Calculations on NbMoCo$_4$ intermetallic in F$\bar{4}$3m, #216 (+2% uniaxial strain along [111]) with PW91 yield a density of states within about 0.2 eV of the Fermi level of 1.782 states/eV per atom.
In the lab, ZnO (P63mc) shows a highest zone-centre phonon of 552 cm⁻¹ (the silent B1 mode, at 10 K, by inelastic neutron scattering, on a single crystal). With GGA-PBEsol, we obtain for wurtzite ZnO in P63mc (+3% biaxial strain in the (0001) plane) (remark: without LO-TO splitting) a highest zone-center phonon of 505 cm⁻¹.
With PET-OMat-S (machine-learned potential), we obtain for ZnSiO$_3$ in Ibam, #72 (-1.2% uniaxial strain along [001]) an energy relative to the unstrained cell of 1.112 meV/atom and a uniaxial stress, positive in tension of -2.014 GPa.
Calculations on LaYAl$_2$O$_6$ (lanthanum yttrium aluminum oxide) in R32, #155 with HSE yield a calculated band gap of 6.19 eV.
In the lab, In2S3 (I41/amd) shows a formation enthalpy of -85 kcal/mol (298 K). With LDA, we obtain for In$_2$S$_3$ (indium sulfide) in R$\bar{3}$c, #167 a formation energy of -0.67 eV per atom.
When CsGaTe2 (C2/c) is measured, the volume is 38.40 Å³/atom (diffraction). With GGA-PBEsol, we obtain for CsGaTe$_2$ (cesium gallium telluride) in C2/c, #15 a volume of 38.5 Å³ per atom.
Calculations on a two-dimensional (2D) nanosheet of SnGeS$_2$ with LDA (remark: doubtful) yield an ionization energy of 4.58 eV.
Calculations on Sc3Ga5BAl3N12 in P31m (-3% biaxial strain in the (10-10) plane, other dimensions held) with GGA-PBEsol yield a lowest optical phonon at the zone centre (negative if imaginary) of 73.06 cm⁻¹.
With LAK, we obtain for Mg$_3$CdZn$_2$O$_6$ (magnesium cadmium zinc oxide) in Cm, #8 (+2% biaxial strain in the (001) plane) an electron effective mass of 0.29 electron masses.
Calculations on BaSrZr$_2$O$_6$ (barium strontium zirconium oxide) in Imm2, #44 with MACE-MPA-0 (machine-learned potential) (remark: without LO-TO splitting) yield a highest zone-center phonon of 741 cm⁻¹.
With LDA+U, we obtain for MnCoF$_4$ (manganese cobalt fluoride) in Cmmm, #65 (-0.8% uniaxial strain along [100]) (remark: doubtful: it includes the strain energy of another functional's geometry) an energy relative to the unstrained cell of 0.049 meV/atom.
Calculations on Pt$_5$InP (platinum indium phosphide) in P4/mmm, #123 with vdW-DF-cx yield a density of states within about 0.2 eV of the Fermi level of 0.183 states/eV per atom.
With GGA-PBEsol, we obtain for Cd$_2$MnTe$_3$ (cadmium manganese telluride) in Cm, #8 (+2% uniaxial strain along [010]) an electron effective mass of 0.13 electron masses.
Calculations on a two-dimensional (2D) nanosheet of FeCoO$_4$ (iron cobalt oxide) (+2% biaxial strain in its plane) with GGA-PBEsol yield a density of states within about 0.2 eV of the Fermi level of 0.627 states/eV per atom, a spin polarisation near the Fermi level of -79.96 %, a largest spin moment on one atom of 1.909 μB, an energy relative to the unstrained cell of 8.231 meV/atom and a mean in-plane stress, positive in tension of 2.901 N/m.
Calculations on BaSnO$_2$ (barium tin oxide) in P4mm, #99 (on the lattice of PbSnO2) with optB88-vdW (remark: without LO-TO splitting) yield a highest zone-center phonon of 410 cm⁻¹.
With GGA-PBEsol, we obtain for Nb2C in Pnma (+0.75% biaxial strain in the (001) plane) a longest distance from C to its first shell of neighbours of 2.228 Å and a strain normal to the (001) plane of -0.515 %.